Calculated properties

TPSS run on BaTa2S6 (P-31m) finished: mean atomic volume = 27.2 Å3/atom
MACE-MPA-0 (machine-learned potential) run on Mg7S2Se2Te3 (C2/m, no. 12) finished: mean atomic volume = 22.5 Å3/atom
PBEsol run on Mg2TaIn (P4/mmm, no. 123) finished: mean atomic volume = 19.1 Å3/atom
BEEF-vdW run on MoNb2N3 (Cm, no. 8) finished: mean atomic volume = 10.7 Å3/atom
MACE-MPA-0 (machine-learned potential) run on CsKBaMnBr6 (P3m1) finished: mean atomic volume = 42.7 Å3/atom
r2SCAN run on LiCa2PSe (P4/mmm, no. 123), (001)-plane biaxial strain: -4.5% finished: mean atomic volume = 24.0 Å3/atom
PBEsol+D3(BJ) run on Au2ZnSiSe4 (I-4, no. 82) finished: mean atomic volume = 22.7 Å3/atom
PBEsol run on InGa3Sb2As2 (Pmm2, no. 25) finished: mean atomic volume = 26.9 Å3/atom
HSE12s run on BaPdZn2Sn (Imm2), at 2 GPa finished: mean atomic volume = 23.2 Å3/atom
PET-MAD-S 1.6+D3(BJ) (machine-learned potential) run on MgBe2F6 (P-31m, no. 162) finished: mean atomic volume = 8.3 Å3/atom
r2SCAN run on AuZn2Ga (P4/mmm, no. 123) finished: mean atomic volume = 16.0 Å3/atom
r²SCAN+D3(BJ) run on MoBr6 (P-31m, no. 162), at 3 gigapascals finished: mean atomic volume = 25.7 Å3/atom
optB88-vdW run on NbZrAg (I4mm, no. 107) finished: mean atomic volume = 19.5 Å3/atom
r2SCAN run on D022 VPt3, (100)-plane biaxial strain: +3% finished: mean atomic volume = 15.1 Å3/atom; vs expt.: unstrained VPt3 (I4/mmm): volume 14.36 Å³/atom (diffraction)
HSE12 run on L12 NbRh3, (110)-plane biaxial strain: +1.5% finished: mean atomic volume = 14.4 Å3/atom; vs expt.: unstrained NbRh3 (Pm-3m): volume 14.34 Å³/atom (diffraction)
r2SCAN run on cubic CsYbCl3, [110] axis strained uniaxially by +1.6% finished: mean atomic volume = 31.9 Å3/atom
optPBE-vdW run on Hf3Ru (Immm, no. 71) finished: mean atomic volume = 19.7 Å3/atom
PBEsol run on Fe2Pt (Fd-3m) finished: mean atomic volume = 12.3 Å3/atom
rMS-RPBEl run on In3NPAs (P3m1, no. 156), at 1 gigapascals finished: mean atomic volume = 23.2 Å3/atom
rSCAN run on HfMoGa (I4mm, no. 107) finished: mean atomic volume = 17.2 Å3/atom
AM05 run on zinc-blende SiC finished: mean atomic volume = 10.4 Å3/atom; vs expt.: volume 10.35 Å³/atom (diffraction)
HSE06+D3(BJ) run on AlBiSe (P21/m), -1.2% uniaxial strain along [010] finished: mean atomic volume = 27.3 Å3/atom
PBEsol run on LiBeP (P4/nmm, no. 129), [001] axis strained uniaxially by +0.75% finished: mean atomic volume = 12.8 Å3/atom; vs expt.: unstrained LiBeP (P4/nmm): volume 13.15 Å³/atom (diffraction)
PBE0+SOC run on GaAlB2Sb4 (Pmm2, no. 25), (001)-plane biaxial strain: +2% finished: mean atomic volume = 23.7 Å3/atom
LDA run on Ga4AlP2Bi3 (R3m, no. 160) finished: mean atomic volume = 26.0 Å3/atom
PBEsol run on ZnSc2In (Cmcm, no. 63) finished: mean atomic volume = 19.9 Å3/atom
r2SCAN run on MgZnSe2 (P-4m2, no. 115), 2/2 superlattice finished: mean atomic volume = 24.4 Å3/atom
LDA run on Mg2Pb2SnS5 (R3m, no. 160) finished: mean atomic volume = 21.8 Å3/atom
PBEsol run on Al3NPAs (P3m1, no. 156), (11-20)-plane biaxial strain: +0.5% finished: mean atomic volume = 17.6 Å3/atom
MACE-MPA-0 (machine-learned potential) run on CoNi3 (R-3m) finished: mean atomic volume = 10.9 Å3/atom
AM05 run on TiPdAuIn (F-43m, no. 216) finished: mean atomic volume = 16.8 Å3/atom
MS-B86bl run on HgO (P3221) finished: mean atomic volume = 19.8 Å3/atom; vs expt.: HgO (Imm2): volume 16.13 Å³/atom (diffraction)